Task: estimate the r²SCAN result for tetragonal SrTiO₃.
Answer: formation energy -3.5 eV per atom
When SrTiO3 (Pm-3m) is measured, the formation enthalpy is -1680.7 kJ/mol (298 K).

Q: What does PBE give for a (100) slab of orthorhombic Ge1 O4 Sn1 (Pmn2₁, no. 31) (6.2 Å thin film)?
A: The theoretical band gap is 1.2 eV.

Task: estimate the revPBE+D3(BJ) result for a (001) slab of NaCl-type CsBr (3.6 Å thin film).
Answer: theoretical band gap 4.2 eV
Experimentally, bulk CsBr (Pm-3m) has a band gap of 7.3 eV.

Q: What does PBEsol give for a (112̄0)-oriented slab of Ga1 In1 N2 (approximately 8 Å thick, indexed in the ordered unit cell, with Y on the outermost In sites)?
A: The ionization energy is 3.5 eV.

Q: What does LDA give for rhombohedral Br1 K1 O3 (R3m, no. 160)?
A: The electron effective mass is 0.52 electron masses.

Q: What does PBEsol give for orthorhombic Co1 Ni1 P2 (Pmma, no. 51)?
A: The density is 6.265 g/cm³, the mean distance to the nearest neighbour is 2.278 Å, the lattice constant a is 4.813 Å, the lattice constant b is 3.390 Å, the lattice constant c is 5.835 Å and the mean distance from P to its 6 nearest neighbours is 2.292 Å.

Q: What does r²SCAN give for a neutral nitrogen self-interstitial in orthorhombic Mo1 N2 Nb1 (Pmm2, no. 25) (calculated in a cell of 32 atoms)?
A: The density of states within about 0.4 eV of the Fermi level is 0.341 states/eV per atom.

Task: estimate the LDA result for a (100) slab of orthorhombic Al2 Ga2 In1 P5 (Imm2, no. 44) (7.8 Å thin film).
Answer: surface energy 1.0 J/m²

Task: estimate the PBEsol result for a (010)-oriented slab of As1 Cd1 (thickness of about 8 Å, with substitution of the outermost As by Bi).
Answer: electron affinity 3.9 eV

Q: What does PET-OMat-S (machine-learned potential) give for a neutral boron vacancy defect (site 2 of 2) in orthorhombic B2 Fe1 Ni1 (Amm2, no. 38) (24 atoms per supercell, pure elements as reference)?
A: The formation energy is 0.8 eV.

Q: What does PET-OMat-S (machine-learned potential) give for triclinic Al2 As5 In4 P1 (P1, no. 1)?
A: The bulk modulus is 56 GPa.

Task: estimate the rev-vdW-DF2 result for a two-dimensional structure of monoclinic Mo2 S3 Te1 (Cm, no. 8) (2-layer).
Answer: theoretical smallest direct gap 0.600 eV

Q: What does PBE0@PBE give for a (010) slab of orthorhombic O5 Ta2 (Pmmn, no. 59) (13.1 Å thin film)?
A: The theoretical smallest direct gap is 4.484 eV.
When bulk O5 Ta2 (Amm2) is measured, the band gap is 4.0 eV (powder, diffuse reflectance).

Task: estimate the PBEsol result for the (11-20) surface of Bi4Te2Se (R-3m) (4.4 Å film).
Answer: theoretical band gap 0.0 eV

Task: estimate the r2SCAN+rVV10 result for a substitutional phosphorus impurity at the selenium site in trigonal Cd4 S3 Se1 (P3m1, no. 156) (dopant: P, 25%) (remark: doubtful: the moment doesn't fit the electron count, so bands are partly filled on this k-mesh).
Answer: net spin moment of the cell 0.771 μB and largest spin moment on one atom 0.195 μB

Task: estimate the SevenNet-l3i5 (machine-learned potential) result for a (001) slab of lacunar spinel V₄GaS₈ (F4̄3m, no. 216) (9.6 Å thin film).
Answer: surface energy 0.3 J/m²

Q: What does PBE give for a (001) slab of rocksalt LuBi (Fm3̄m, no. 225) (12.4 Å thin film)?
A: The density of states within about 0.2 eV of the Fermi level is 0.126 states/eV per atom.

Q: What does r²SCAN give for a neutral bromine vacancy defect in a sheet of As1 Br1 Ta1 (36 atoms per supercell, pure elements as reference) (remark: doubtful: it includes the strain energy of another functional's geometry)?
A: The formation energy is 1.7 eV.

Task: estimate the PBEsol+D3(BJ) result for monoclinic Bi3 Sb1 Te6 (Pm, no. 6) (remark: doubtful: it includes the strain energy of another functional's geometry).
Answer: formation energy -0.1 eV per atom

Q: What does PBEsol give for a neutral Ge vacancy (next to 3 Ge and 1 Si) in Ge2SiC (P3m1) (32-atom cell, from the pure elements) (remark: doubtful)?
A: The formation energy is -1.5 eV.

Task: estimate the PBE result for a (100) slab of monoclinic Co1 Cu1 (C2/m, no. 12) (4.1 Å thin film).
Answer: density of states within about 0.2 eV of the Fermi level 0.961 states/eV per atom, spin polarisation near the Fermi level -62.58 % and largest spin moment on one atom 1.720 μB

Q: What does HSE06 give for luzonite AlGa₃As₄ (P4̄3m, no. 215) (remark: doubtful: it includes the strain energy of another functional's geometry)?
A: The energy of mixing from GaAs and AlAs in the F-43m structure is 2.045 meV/atom.

Task: estimate the revPBE result for the (110) surface of alpha-CsCl (Pm-3m) (8.6 Å film).
Answer: ionization energy 5.3 eV
In the lab, CsCl (Pm-3m) shows an ionisation energy of 7.71 eV (photoelectric threshold).

Task: estimate the PET-OMat-S+D3(BJ) (machine-learned potential) result for a two-dimensional structure of rhombohedral Sb2 Te3 (R3̄m, no. 166) (1L).
Answer: formation energy -0.1 eV per atom